DFT results

[revPBE] 3R-molybdenum disulphide, sheet, 2L (remark: doubtful): ionization potential = 5.39 eV [experiment: MoS2 (2H monolayer, P63/mmc): ionisation energy = 6.02 eV (monolayer, UPS)]